Computed values

According to PBE0, tetragonal ThO2 (P42/mnm, #136) has a calculated bandgap energy of 6.34 eV. When ThO2 (fluorite (cubic), Fm-3m) is measured, the band gap is 5.4 eV (single crystal, spectroscopic ellipsometry).